Calculated properties

Within HSE06, CaCl2-type GeO₂ (under 4.5 GPa pressure) (remark: without LO-TO splitting) is found to have a highest phonon wavenumber at q = 0 (without LO–TO splitting) of 888 1/cm. In the lab, GeO2 (rutile-type, P42/mnm) at ambient pressure shows a highest zone-centre phonon of 873 cm⁻¹ (300 K, micro-Raman spectroscopy). InAs [P4₂/mnm, no. 136] was studied in PBEsol, where its second-order elastic constant C44 equals 18.76 GPa, its Poisson's ratio (Voigt–Reuss–Hill average) equals 0.337, its Vickers hardness (empirical model) equals 2.799 GPa, its polycrystalline longitudinal sound velocity equals 3.781 km/s, its shear sound speed (polycrystalline) equals 1.874 km/s and its Debye temperature (elastic) equals 201.9 K. Experiment gives InAs (F-43m) a Poisson's ratio of 0.3, a longitudinal speed of sound of 4.2 km/s, a transverse speed of sound of 2.35 km/s and a Debye temperature of 249 K (bulk value). Experiment gives InAs (sphalerite, F-43m) a microindentation hardness of 330 kgf/mm².